DFT results

MgHgF3 (Pm-3m) by DFT (PBEsol) -> density of states within about 0.2 eV of the Fermi level 0.436 states/eV per atom
BiGaNb (Cc, monoclinic) by WC -> density of states within about 0.4 eV of the Fermi level 0.577 states/eV per atom
SnGeS2 (Pmc21, orthorhombic) by DFT-LDA -> theoretical band gap 0.97 eV
tantalum monophosphide (P-6m2, hexagonal), (11-20) in-plane biaxial strain of -2.25% by DFT (r2SCAN) -> strain normal to the (11-20) plane 2.253 %
GeSi2 (C2/m) by HSE06@PBE -> theoretical band gap 0.93 eV
Ti2NbN3 (P-3m1), +2.4% biaxial strain in the (0001) plane, other dimensions held by DFT (PBEsol) -> density of states within about 0.2 eV of the Fermi level 0.461 states/eV per atom, energy relative to the unstrained cell 22.91 meV/atom, mean in-plane stress, positive in tension 15.22 GPa
CsGeBrI2 (Cm, monoclinic) by GW (G0W0@PBE) -> theoretical smallest direct gap 1.318 eV
Mn2GdSrO5 (I4/mmm, tetragonal) by PBE+U -> energy of formation -2.76 eV per atom
ruthenia (P42/mnm, tetragonal) by DFT (PBE) (remark: without LO-TO splitting) -> top optical phonon 679 cm⁻¹ [observed: highest zone-centre phonon = 716 cm⁻¹ (rutile, single crystal, B2g, highest of Raman-active modes only, Raman scattering)]
W2GeSi3 (Cmmm, orthorhombic), -2% uniaxial deformation along [100] by DFT (PBEsol) -> volume 13.6 Å³ per atom
AlInSb2 (R3m, rhombohedral), applied [11-20]–[0001] shear of +4.5% by DFT (PBE) -> lowest optical phonon at the zone centre (negative if imaginary) 39.27 cm⁻¹
niobium monophosphide (I41md, tetragonal) by DFT (PBE) -> shear modulus (Hill average) 105.8 GPa, Young's modulus (Hill average) 267.4 GPa, elastic constant C11 330.3 GPa, elastic constant C12 142.0 GPa, elastic constant C13 128.6 GPa, elastic constant C33 255.8 GPa [observed: C11 = 350 GPa (tetragonal non-centrosymmetric, single crystal, 77 K, ultrasound pulse-echo), C33 = 280 GPa (tetragonal, 1.8 K, ultrasound pulse-echo with density)]
ZrSiC2 (Cm, monoclinic) by DFT (PBE) (remark: doubtful: it includes the strain energy of another functional's geometry) -> energy of formation -0.02 eV per atom
Al4P3As (Amm2) by PET-OMAD-S (machine-learned potential) -> bulk modulus 79 GPa
AlGa3N4 (P3m1, trigonal), (0001) in-plane biaxial strain of +2% by HSE06@PBE -> theoretical smallest direct gap 3.386 eV [observed: AlGa3N4 (alloy, P63mc): band gap = 3.95 eV (film, 106 nm, 300 K, spectroscopic ellipsometry)]
moly disulfide, 2D sheet, uniaxial strain εxx = +2%, x ∥ shortest lattice vector by PET-OMAD-S (machine-learned potential) -> lowest optical phonon at the zone centre (negative if imaginary) 258.6 cm⁻¹